Simulation summary

| Formula | Symmetry | System | Theory | Remark | Result | measured |
|---|---|---|---|---|---|---|
| Sr$_{2}$Pd$_{3}$ZnSi$_{4}$ | P$\bar{4}$m2 | silicon-site arsenic (site 2 of 3), dopant: As, 25% | HISS | - | density of states within about 0.4 eV of the Fermi level 0.321 states/eV per atom | - |
| Ba2NiF6 | P-3m1 | (10-10) surface, 9.9 Å film | HSE12s | - | net moment 0.22 μB/atom | - |
| CaTeO$_{4}$ | I4$_{1}$/a | neutral calcium self-interstitial, vs. pure elements, 24 atoms/cell | DFT (PBEsol) | - | defect formation energy -2.68 eV | - |
| Cd$_{2}$ZnSe$_{3}$ | P31m | - | DFT (PBEsol) | - | calculated widest gap near the Fermi level 0.643 eV; calculated gap between filled and empty levels 0.643 eV | Cd2ZnSe3 (alloy, P63mc): band gap = 1.99 eV (295 K, photoluminescence) |
| ordered Mg$_{0.5}$Hg$_{0.5}$S | I$\bar{4}$2d | neutral magnesium vacancy, vs. pure elements, 40 atoms/cell | PET-OMat-S (machine-learned potential) | - | defect formation energy 5.23 eV | - |
| ScAuIn | P$\bar{6}$2m | neutral scandium vacancy, vs. pure elements, 27 atoms/cell | r2SCAN+SOC | doubtful: it includes the strain energy of another functional's geometry | defect formation energy 2.43 eV | - |
| MgYPd$_{4}$Sn$_{2}$(10$\bar{1}$0) | R$\bar{3}$m | 6.7 Å thick layer | MACE-MPA-0 (machine-learned potential) | - | surface energy 1.03 J/m2 | - |
| AgBC$_{4}$N$_{4}$ | P$\bar{4}$3m | silver-site titanium, substituted fraction x = 1/4 | vdW-DF-cx | - | net spin moment of the cell 1 μB; largest spin moment on one atom 0.712 μB | - |
| Ru$_{5}$Pt$_{4}$(001) | I4/mmm | 7.6 Å thick layer | DFT (PBEsol) | - | surface energy 2.95 J/m2 | - |
| LaNiAu$_{2}$(001) | Cmcm | 3.7 Å thick layer | DFT (r2SCAN) | - | surface energy 1.31 J/m2 | - |
| ordered YCuGe$_{0.5}$Sn$_{0.5}$ | P3m1 | neutral tin vacancy, periodic cell with 24 atoms | DFT (r2SCAN) | - | mean outward shift of the defect site's first shell of neighbours -0.027 Å; largest shift of a host atom 0.323 Å | - |
| Sc$_{5}$AuCu$_{4}$(110) | P4/mmm | 9.2 Å thick layer | r2SCAN+D3(BJ) | - | density of states within about 0.2 eV of the Fermi level 0.888 states/eV per atom | - |
| Ni$_{2}$Rh$_{2}$Pd | Immm | - | hybrid DFT (HSE06) | doubtful: the cell isn't fully relaxed | calculated band gap 0.00 eV | - |
| Co$_{2}$B | I4/mcm | cobalt-site germanium, substituted fraction x = 1/16 | hybrid DFT (HSE06) | doubtful: the cells may be in different spin or electronic states, so their differences needn't come from the stated change | substitution energy 0.08 eV | - |
| TiMo$_{3}$Te$_{8}$ | Pmm2 | neutral antisite titanium on the molybdenum sublattice (site 2 of 3), vs. pure elements, 24 atoms/cell | hybrid DFT (HSE06) | doubtful: it includes the strain energy of another functional's geometry | defect formation energy -0.50 eV | - |
| Cs$_{2}$KI$_{3}$ | - | (11$\bar{2}$0) surface slab, ~10 Å thick ({110} of the parent cubic lattice), outermost Cs replaced by Na | HSEsol | - | ionization energy 6.10 eV | - |
| Ag$_{4}$InBi | F$\bar{4}$3m | indium-site tin, substituted fraction x = 1/4 | DFT (PBEsol) | doubtful | substitution energy -0.18 eV | - |
| ordered ZnAl$_{0.75}$In$_{0.25}$NO | P1 | - | N12-SX | - | calculated band gap 3.13 eV | - |
| Pt$_{2}$NiAgAl$_{6}$ | P3m1 | - | DFT (PBEsol) | - | energy of formation -0.66 eV/atom | - |
| BaAg2BiAs | P4/nmm | - | DFT (r2SCAN) | - | volume 26.3 Å³/atom | - |
| SrNiAl$_{2}$(11$\bar{2}$0) | R3m | 8.4 Å thick layer | hybrid DFT (HSE06) | - | work function 3.47 eV | - |
| InGa2Te3 | Cm | sheet, 1 layer | r2SCAN+D3(BJ) | - | mean distance to the nearest neighbour 2.617 Å; height between the outermost atoms 5.514 Å; lattice constant a 4.156 Å; lattice constant b 24.30 Å | - |
| Sn2SiGe | P63mc | - | AM05 | - | density of states within about 0.4 eV of the Fermi level 0.041 states/eV per atom | - |
| Na$_{2}$PbMnCl$_{6}$ | R3 | chlorine-site bromine (site 1 of 2), substituted fraction x = 1/24 | DFT (r2SCAN) | - | net spin moment of the cell 20 μB; largest spin moment on one atom 4.569 μB | - |
| Y3In3TiS8 | R-3m | neutral Ti-on-In antisite, 30-atom cell | DFT (PBEsol) | doubtful: the moment doesn't fit the electron count, so bands are partly filled on this k-mesh | net spin moment of the cell 2.556 μB; largest spin moment on one atom 1.475 μB | - |
| ordered Mg$_{0.5}$Cd$_{0.25}$Zn$_{0.25}$O(010) | Cm | 8.3 Å thick layer | optPBE-vdW | - | electron affinity 4.15 eV | - |
| ZrHf$_{2}$S$_{6}$ | P$\bar{3}$1m | - | rev-vdW-DF2 | - | bulk modulus 38 GPa | - |
| CdTe(001) | Pnma | 15.3 Å thick layer | DFT (PBEsol) | - | ionization energy 5.24 eV | CdTe (F-43m): ionisation energy = 5.9 eV (photoemission threshold) |
| YbGa | Pm$\bar{3}$m | - | r2SCAN+D3(BJ) | - | density of states within about 0.2 eV of the Fermi level 0.405 states/eV per atom; mean Fermi velocity 9.095 10⁵ m/s | - |
| Ti$_{8}$Si | I4/mmm | - | DFT (PBEsol) | without LO-TO splitting | top optical phonon 316 cm-1 | - |
| Y6Ge2SnSe3 | P-1 | - | DFT (r2SCAN) | - | density of states within about 0.4 eV of the Fermi level 0.221 states/eV per atom | - |
| ordered Mo$_{0.375}$W$_{0.625}$N | C2/m | - | hybrid DFT (HSE06) | - | density of states within about 0.4 eV of the Fermi level 0.267 states/eV per atom | - |